First-principles data

crystal & symmetry & case & measured & functional & remark & result \\
\hline
Ge7Rh3 & Im-3m, No. 229 & compare: mixture & - & PBEsol against the same mixture & - & ΔE vs. competing-phase mixture (PBEsol) -28 meV per atom \\
α-alane (AlH3) & - & - & density 1.477 g/cm³ (α), cohesive energy 2.67 eV per atom & DFT-r2SCAN & - & theoretical density 1.49 g/cm^3; E_hull (compound itself excluded from the hull) -69 meV per atom; cohesive energy of the solid 2.72 eV per atom \\
CuLaPb & P63/mmc, No. 194 & (0001)-oriented surface & - & r2SCAN+rVV10 & - & WF 2.13 eV \\
SrCa2Sb2 & P-3m1 & interstitial H & - & r2SCAN, against HSE06's band edges & - & depth of the donor charge transition level from the CBM 1.09 eV; Hi acceptor level above the VBM 0.68 eV; ionization energy of the deepest defect level, measured from the nearer band edge 0.68 eV \\
B2Ir3Th & P6/mmm, No. 191 & - & - & DFT-r2SCAN & - & net spin moment 0.00 μ_B/atom \\
MgNaO4Sb & P-1, No. 2 & - & - & DFT-r2SCAN & - & mean atomic volume 13.1 Å3/atom \\
ScInS2 & P63/mmc & - & - & DFT-r2SCAN & - & theoretical density 4.13 g/cm^3; E_hull (compound itself excluded from the hull) 42 meV per atom; cohesive energy of the solid 4.59 eV per atom \\
BaTa2O6 & P-31m & - & - & DFT-r2SCAN & - & formation enthalpy -3.27 eV per atom \\
AlN: AlN with 1 C, 1 Sc and 3 H added, and 1 Al removed, structure 70b07b & - & - & - & our DFT code (PBEsol) & - & energy relative to the starting structure -0.69 eV \\
weberite Ca2O7Sb2 & - & - & - & DFT-r2SCAN & - & theoretical density 5.17 g/cm^3; E_hull (compound itself excluded from the hull) -81 meV per atom; cohesive energy of the solid 5.01 eV per atom \\
P4Ru6Sr & P-6m2, No. 187 & - & - & DFT-r2SCAN & - & mean atomic volume 14.2 Å3/atom \\
AsB2Ir5Mg2 & P4/mbm, No. 127 & - & - & DFT-r2SCAN & - & net spin moment 0.00 μ_B/atom \\
NaAlGe & P4/nmm & - & - & DFT-r2SCAN & - & net spin moment 0.00 μ_B/atom \\
Cu_(1−x)Zr_x (x = 0.42%) with 30 nm crystallites and Σ5(310) grain boundaries & - & - & - & PBE activation and segregation energies in a Korhonen-type stress, solute and void model & - & log₁₀ of the time to failure in hours 6.26 \\
O7SnTa2 & I-4m2, No. 119 & - & - & DFT-HSE06 & - & theoretical minimum vertical gap between the valence and conduction bands 4.66 eV \\
Ga4As3Sb on Ge at +1% strain, cation first & - & - & - & our DFT code (LDA) & positive if it keeps its carrier in the second material & offset between the valence band maxima 0.444 eV; conduction band offset (CBO) -0.170 eV \\
KLi2TaTe4 & I-42m, No. 121 & - & - & r2SCAN+rVV10 & - & mean atomic volume 31.6 Å3/atom \\
AuNa3Po2 & R-3c, No. 167 & - & - & r2SCAN+rVV10 & - & formation enthalpy -0.69 eV per atom \\
BaNa2Te2 & P-3m1, No. 164 & (01-12)-oriented surface & - & r2SCAN+rVV10 & - & γ_surf 0.38 J/m^2 \\
F6Na3Rh & P21/c, No. 14 & (10-1)-oriented surface & - & r2SCAN+rVV10 & - & ionization energy 5.03 eV \\
B2Ni7 & C2/c, No. 15 & - & - & DFT-r2SCAN & the magnetic order is undecided & largest local moment 0.42 Bohr magnetons; saturation magnetization 0.08 T; magnitude of the spin polarization at the Fermi level 21 %; energy advantage of parallel spin alignment over the best alternative arrangement -3 meV per magnetic atom \\
Cs3Li2Y5O10 & P3m1 & - & - & DFT-r2SCAN & - & theoretical density 5.14 g/cm^3; E_hull (compound itself excluded from the hull) 50 meV per atom; cohesive energy of the solid 5.67 eV per atom \\
ZnTe–CdTe mixed crystal with 10% CdTe and P impurities at a density of 10^16.67 cm⁻³ (growth conditions: 800 °C, anion share 0.38) & - & - & - & our DFT code (r2SCAN) & - & base-10 logarithm of the hole concentration per cm³ 17.75; solid solubility as log10(atoms/cm³) 19.97; supersaturation (μ − μ_sat) -1.15 eV \\
ZrO2: monoclinic ZrO2 with 2 H added, structure 87a188 & - & - & - & our DFT code (PBEsol) & - & energy relative to the starting structure -1.17 eV \\
beta-F2Pb & - & - & volume 17.38 Å³/atom (diffraction) & r2SCAN+rVV10 & - & mean atomic volume 17.1 Å3/atom \\
GaPt & Pm-3m, No. 221 & - & GaPt (P213): formation enthalpy -114.6 kJ/mol (298 K, direct synthesis calorimetry) & DFT-r2SCAN & - & formation enthalpy -0.49 eV per atom \\
GaAs, doped with 10^15.5 cm⁻³ C, grown at 550 °C with anion share 0.42 & - & - & - & HSE (33% exact exchange) defect energies with PBEsol corrections in mass action & an upper limit & log₁₀ of the concentration of compensating charges in cm⁻³ 12 \\
BeCsPSe4 & I-4, No. 82 & - & - & r2SCAN+rVV10 & - & theoretical VBM–CBM gap 2.19 eV \\
BaO6PdSe2 & C2/m, No. 12 & - & - & DFT-r2SCAN & - & net spin moment 0.00 μ_B/atom \\
Ca2GaNO & P4/nmm, No. 129 & (001)-oriented surface & - & DFT-r2SCAN & - & γ_surf 0.85 J/m^2 \\
lone Sn in HfO2 at Δμ(O) = −4 eV & - & - & - & VASP (HSE06 single points, Freysoldt) & - & thermal trap depth of the first electron 0.770 eV; first-electron optical trap depth 1.93 eV; BE 0.000 eV \\
Nb2WTc & Fm-3m & (331) surface & - & r2SCAN+rVV10 & - & γ_surf 3.47 J/m^2 \\